We ran GW (G0W0@PBE) on RuSi (P213) (on the lattice of FeSi) (remark: doubtful: the step to a band edge, which was taken from another method's bands, may not hold here) and found that its calculated electronic band gap is 0.21 eV.
We ran PBE+D3 on thortveitite-type indium disilicate (+2.4% uniaxial strain along [100]) and found that its calculated electronic band gap is 2.50 eV.
When potassium chloride (KCl) (Fm-3m) (at 3 GPa) is calculated with HSE06@PBE, the calculated electronic band gap is 6.99 eV. Experimentally, KCl (rock-salt, Fm-3m) at ambient pressure has a band gap of 8.5 eV (approximate).
We ran r2SCAN on Ti4LaCa2NaO12 (P-42m) (+0.8% biaxial strain in the (100) plane) and found that its calculated electronic band gap is 2.25 eV.
When B3N2P (Imm2) (+4.5% shear strain between [001] and [100]) is calculated with PBEsol, the calculated electronic band gap is 0.63 eV.
When alpha-quartz SiO2 (P3121) is calculated with PBE, the calculated electronic band gap is 6.20 eV. Experimentally, SiO2 (P3121) has a band gap of 9.0 eV (quartz, approximate).
We ran r2SCANh on Y3GaN4 (P-43m) and found that its calculated electronic band gap is 1.46 eV.
We ran GW (G0W0@PBE) on Ta2AgKO6 (R32) and found that its calculated electronic band gap is 3.41 eV.
We ran GW (G0W0@PBEsol) on GeO2 (I41/amd) and found that its calculated electronic band gap is 4.59 eV. Experiment gives GeO2 (rutile, P42/mnm) a band gap of 4.68 eV (10 K, optical absorption).
We ran AM05 on AlMg (R-3m) (+1.5% uniaxial strain along [1-100], other dimensions held) and found that its calculated electronic band gap is 0.00 eV. In the lab, unstrained AlMg (phase not stated) shows a band gap of 0 eV (metallic, no gap).
When HgAu2SiTe4 (I-42m) is calculated with PBE+D3, the calculated electronic band gap is 0.00 eV.
We ran HSE06+D3(BJ) on K2CuLaCl6 (Fm-3m) and found that its calculated electronic band gap is 3.84 eV.
We ran PBE on β-yttrium disilicate (+0.5% uniaxial strain along [001]) and found that its calculated electronic band gap is 4.90 eV.
When SnSi3C4 (P3m1) is calculated with GFN1-xTB (tight binding), the calculated electronic band gap is 2.04 eV.
When Sc2InAlN4 (P3m1) is calculated with GW (G0W0@PBE), the calculated electronic band gap is 2.58 eV.
When SnSeS (P-3m1) is calculated with LDA, the calculated electronic band gap is 0.45 eV. In experiments on SnSeS (alloy, P-3m1), the band gap is 1.59 eV (nanostructure, diffuse reflectance).